Computed values

In experiments on PbS (Fm-3m), the shear modulus is 31.9 GPa (295 K, Voigt-Reuss-Hill average of measured elastic constants), the Young's modulus is 83.3 GPa (galena, isotropic mean value for mineral), the C11 is 127 GPa (galena, single crystal, 298 K), the C12 is 29.8 GPa (cubic) and the C44 is 24.8 GPa (cubic). DFT-PBEsol gives galena (lead sulfide) a Hill-averaged shear modulus GH of 32.08 GPa, a polycrystalline Young's modulus (Hill) of 81.54 GPa, an elastic constant C11 of 144.6 GPa, an elastic constant C12 of 16.74 GPa, an elastic constant C44 of 19.44 GPa and a frequency of the highest optical mode at Γ in the computed cell of 121.2 1/cm.

DFT-PBEsol predicts that B4AsN3 (space group P-43m) has a Hill-averaged shear modulus GH of 236.3 GPa, a polycrystalline Young's modulus (Hill) of 548.2 GPa, a frequency of the highest optical mode at Γ in the computed cell of 1138 1/cm, an energy relative to the composition-weighted average of BN and BAs in their F4̄3m forms of 673.1 meV per atom, a Poisson's ratio (Voigt–Reuss–Hill average) of 0.160 and a hardness (Vickers, empirical estimate) of 35.69 GPa.

PET-MAD-S 1.6 (machine-learned potential) predicts that TaVSi (space group #156) has a Hill-averaged shear modulus GH of 34.36 GPa, a polycrystalline Young's modulus (Hill) of 96.44 GPa, an elastic constant C11 of 212.5 GPa, an elastic constant C12 of 125.3 GPa, an elastic constant C13 of 151.2 GPa and an elastic constant C33 of 224.2 GPa.

EAM (force field) gives NiAl5 (space group P4/mmm) a Hill-averaged shear modulus GH of 30.77 GPa, a polycrystalline Young's modulus (Hill) of 81.88 GPa, an elastic constant C11 of 134.2 GPa, an elastic constant C12 of 56.69 GPa, an elastic constant C13 of 65.23 GPa and an elastic constant C33 of 92.47 GPa.

DFT-PBEsol gives SrCd₂As₂ (space group #164) a Hill-averaged shear modulus GH of 30.53 GPa, a polycrystalline Young's modulus (Hill) of 76.88 GPa, an elastic constant C11 of 105.7 GPa, an elastic constant C12 of 34.66 GPa and an elastic constant C13 of 29.33 GPa.

Measurements on unstrained GaN (P63mc) find a Young's modulus of 320 GPa and a C13 of 106 GPa (single crystal, 300 K). Measurements on unstrained GaN (wurtzite, P63mc) find a shear modulus of 121 GPa (single crystal, indentation), a C11 of 390 GPa (single crystal, bulk) and a C12 of 145 GPa (single crystal, bulk). DFT-PBEsol gives wurtzite GaN (space group P63mc) (-1.5% biaxial strain in the (0001) plane) a Hill-averaged shear modulus GH of 107.7 GPa, a polycrystalline Young's modulus (Hill) of 275.7 GPa, an elastic constant C11 of 369.9 GPa, an elastic constant C12 of 152.6 GPa and an elastic constant C13 of 104.5 GPa.

PET-OMAD-S (machine-learned potential) gives A15 W₃Si (space group #223) a Hill-averaged shear modulus GH of 128.7 GPa, a polycrystalline Young's modulus (Hill) of 333.1 GPa, an elastic constant C11 of 517.5 GPa, an elastic constant C12 of 146.7 GPa, an elastic constant C44 of 100.4 GPa and a Poisson's ratio (Voigt–Reuss–Hill average) of 0.295.

PET-OMAD-S (machine-learned potential) predicts that ScCu (space group Pm-3m) (on the lattice of ScAu) has a Hill-averaged shear modulus GH of 30.82 GPa, a polycrystalline Young's modulus (Hill) of 78.08 GPa, an elastic constant C11 of 88.22 GPa, an elastic constant C12 of 39.54 GPa, an elastic constant C44 of 36.10 GPa and a Poisson's ratio (Voigt–Reuss–Hill average) of 0.267.